[DFT (r2SCAN)] AlSb3O6 in Cmc21: density = 5.14 g/cm³, energy above competing phases = 175 meV/atom, cohesive energy = 4.54 eV/atom
[DFT (r2SCAN)] Zr5Ge4 in P21/c, no spin: energy of formation = -0.92 eV per atom
[DFT (r2SCAN)] LaPdSn2 in Cmcm: energy of formation = -0.85 eV per atom
[DFT (r2SCAN)] Ruddlesden-Popper BaLa2Fe2O7: shear modulus = 77 GPa, Young's modulus = 199 GPa
[DFT (r2SCAN)] CdGa4As4S in R3m, neutral S vacancy, S-rich: defect formation energy = 2.83 eV
[DFT (r2SCAN)] alpha-quartz-type GaAsO4: computed band gap = 4.14 eV
[r2SCAN+rVV10] Ba3BiP in P21/c: volume = 40.3 Å³ per atom
[DFT (r2SCAN)] Ni2FeSe4 in C2/m: net moment = 0.25 μB per atom
[DFT (r2SCAN)] Ca3MgSn2O8 in C2/c: bulk modulus = 116 GPa
[r2SCAN+rVV10] chalcopyrite CdSnAs2 in I-42d, (101) surface: surface energy = 0.69 J/m²
[DFT (r2SCAN)] WRh31 in Pm-3m: density = 12.72 g/cm³, energy above competing phases = 12 meV/atom, cohesive energy = 5.53 eV/atom, states at Fermi level = 1.19 per eV per atom
[DFT (r2SCAN)] Nd2PdO4 in I4/mmm (remark: 4f levels left out): computed band gap = 0.00 eV
[DFT (r2SCAN)] Y11Al20WO48 in F222: density = 4.78 g/cm³, energy above competing phases = 42 meV/atom, cohesive energy = 6.74 eV/atom
[DFT (r2SCAN)] Rb4RuO4 in C2/m (remark: the magnetic order is undecided): net moment = 0.00 μB per atom
[DFT (r2SCAN)] HfNb8B12 in Immm: net moment = 0.00 μB per atom
[r2SCANh] scheelite-type EuMoO4: volume = 14.1 Å³ per atom
[DFT (r2SCAN)] Fe13Ge2 in C2/m, (111) surface: surface energy = 2.29 J/m²
[the study of doping limits (r2SCAN+rVV10, against HSE06's band edges)] Ca3Ga2P4 in C2/c: n-type doping limit below the conduction-band bottom = 0.23 eV, p-type doping limit above the valence-band top = -0.38 eV
[r2SCAN+rVV10] TiNbRu2 in Fm-3m, (110) surface plane: surface energy = 2.49 J/m²
[DFT (r2SCAN)] CaAl2O4 in P21: net moment = 0.00 μB per atom
[DFT (r2SCAN)] Ca3SiO5 in I4/mcm: volume = 12.2 Å³ per atom [measured: Ca3SiO5 (Cm): volume 13.36 Å³/atom (diffraction)]
[DFT (r2SCAN)] Sr2ZnSn3 in P63/mmc: volume = 30.4 Å³ per atom
[r2SCAN+U] Mg2Mn3O8 in P63mc: largest atomic moment = 2.61 μB, magnetisation = 0.79 T, lead of parallel spins over the best other order = 1 meV per magnetic atom
[r2SCAN+rVV10] Cu2BeSiTe4 in I-4, neutral Cu-site vacancy (VCu): change of the net moment by a vacancy = 0.00 μB